Calculated properties

TM gives Ba3Sr4O7 (Immm) a calculated smallest direct gap of 2.300 eV.
HSE06 predicts that Cd₅PbS₆ (R3) (on the lattice of PbCd5Se6) has a calculated smallest direct gap of 2.280 eV.
LDA predicts that Rb₂ZnMgF₆ (Fm-3m) has a calculated smallest direct gap of 5.735 eV.
DD-r2SCANH gives Bi₂OS₂ (C2/m) a calculated smallest direct gap of 2.359 eV. Experiment gives Bi2OS2 (P4/nmm) an optical gap of 0.99 eV (from a Tauc plot that assumes a direct transition, at an unstated temperature, by diffuse reflectance, on a powder).
r²SCAN gives WMo2Se2Te4 (P-6m2) (-4.5% biaxial strain in the (0001) plane, other dimensions held) a calculated smallest direct gap of 1.027 eV.
LDA (VWN) predicts that Sr2Sc2O5 (P4/mmm) (on the lattice of Ba2Sc2O5) has a calculated smallest direct gap of 1.874 eV.
PBEsol predicts that Ba4Li3AgAs4 (Imm2) has a calculated smallest direct gap of 0.852 eV.
HSE12s predicts that ZrTi2Se6 (P-3m1) (remark: doubtful) has a calculated smallest direct gap of 0.869 eV.
evGW0@r2SCAN predicts that YBaF₅ (P4/mmm) has a calculated smallest direct gap of 10.55 eV.
DD-RSH-CAM predicts that dolomite (MgCaC₂O₆) (+1.5% uniaxial strain along [0001]) has a calculated smallest direct gap of 10.68 eV.
PBEsol predicts that ZnGaInO₄ (R3m) (at 10 GPa) has a calculated smallest direct gap of 1.371 eV. In experiments on ZnGaInO4 (R-3m) at ambient pressure, the band gap is 3.5 eV (single crystal).
DD-r2SCANH gives AlIn₃P₂As₂ (Amm2) (+1.5% uniaxial strain along [001], other dimensions held) a calculated smallest direct gap of 1.362 eV.
vdW-DF-C09 predicts that Rb2LiBi (Cmcm) (+2% biaxial strain in the (001) plane, other dimensions held) has a calculated smallest direct gap of 0.449 eV.
HSE06 predicts that ZnInScSe₃ (Cmcm) has a calculated smallest direct gap of 2.070 eV.
WC predicts that Cu2HgSiSeS2Te (Cm) has a calculated smallest direct gap of 0.288 eV.
PBEsol+U gives Zn₄BeMgSe₆ (P3m1) a calculated smallest direct gap of 2.000 eV.